- YMnNiGe₂ in I4̄m2, #119: PBEsol volume 16.2 A^3/atom
- NbNi₂Al₃ in P4/mmm, #123: SCAN volume 13.2 A^3/atom
- LiLa2FeO6 in R-3: PBEsol (remark: not the ground state) volume 11.0 A^3/atom
- CoNiGe₂Si₂ in R3m, #160, pressure: 7.5 GPa: r2SCAN volume 13.1 A^3/atom
- V₄Mn₃Ru in Pmmm, #47: r2SCAN volume 12.1 A^3/atom
- SrZrO₃ (strontium zirconium oxide) in R3̄, #148: r2SCAN+rVV10 volume 14.9 A^3/atom; vs lab value: SrZrO3 (Pnma): volume 13.79 Å³/atom (diffraction)
- HfPd₂In in P4/mmm, #123: r2SCAN+SOC volume 18.1 A^3/atom
- MnB4 in Pnnm, +1.5% uniaxial strain along [001]: MACE-MPA-0 (machine-learned potential) volume 7.3 A^3/atom; vs lab value: unstrained MnB4 (C2/m): volume 7.33 Å³/atom (diffraction)
- CsRbNa₂Cd₂O₄ in C2, #5: r2SCAN volume 18.6 A^3/atom
- SrRh₆Sn₃As in P6̄m2, #187: PBEsol volume 17.4 A^3/atom
- Cd₂InVAs₄ in I4̄, #82, ε_biax = +0.75% in the (001) plane: HSE06 volume 26.5 A^3/atom
- Sc₂In₂Al₃N₇ in Cm, #8, -1.6% uniaxial strain parallel to [010]: PBEsol volume 10.4 A^3/atom
- Ru₄SiGe in Pmn2₁, #31: PBEsol volume 13.2 A^3/atom
- PbTiO3 in P21/m: AM05 volume 15.9 A^3/atom; vs lab value: PbTiO3 (P4mm): volume 12.62 Å³/atom (298 K, diffraction)
- Mo3Sb7 in Im-3m: PET-OMat-S (machine-learned potential) volume 22.6 A^3/atom
- HgScAu in P-62m: MACE-MPA-0 (machine-learned potential) volume 20.6 A^3/atom
- MoCoNi₂Si₅ in Imm2, #44, ε_biax = +2% in the (100) plane: r2SCAN volume 13.6 A^3/atom
- Pb₃Hf₂S₇ in I4/mmm, #139: HSE06 volume 24.6 A^3/atom
- Au6Al in R-3: optB86b-vdW volume 17.3 A^3/atom
- In₃GaNAs₃ in R3m, #160, pressure: 4 GPa: PET-OMat-S (machine-learned potential) volume 23.5 A^3/atom
- InAl₃STe₅ in Cm, #8: rVV10 volume 31.1 A^3/atom
- Fr₂AsOF₅ in I4mm, #107, -1.6% uniaxial strain parallel to [110]: r2SCAN volume 21.7 A^3/atom
- AgYS₂ in R3m, #160: r2SCAN volume 23.7 A^3/atom
- CrMoB8 in Pmn21, at 8 GPa: SevenNet-0 (machine-learned potential) volume 7.8 A^3/atom
- L12 VCo₃: LDA volume 10.1 A^3/atom; vs lab value: VCo3 (P6/mmm): volume 11.21 Å³/atom (diffraction)
- MoSe₃ (molybdenum triselenide) in P6₃22, #182: r2SCAN volume 23.4 A^3/atom
- La₂Co₂O₅ in Pbam, #55: MACE-MPA-0 (machine-learned potential) (remark: doubtful: it relaxed to a cell whose proportions differ from the given one's by over 8%) volume 13.2 A^3/atom
- Nb5Pt2 in I4/mmm: MACE-MPA-0 (machine-learned potential) volume 17.5 A^3/atom
- Au2SnSb in P4/mmm: HSE06 volume 23.1 A^3/atom
- Mn6Co7 in R-3m: MEAM (force field) volume 11.7 A^3/atom
- LiAgWO4 in I-4: mBEEF volume 16.2 A^3/atom
- cubic perovskite PbSnO3 in Pm-3m: PBEsol volume 13.5 A^3/atom; vs lab value: PbSnO3 (Fd-3m): volume 15.39 Å³/atom (diffraction)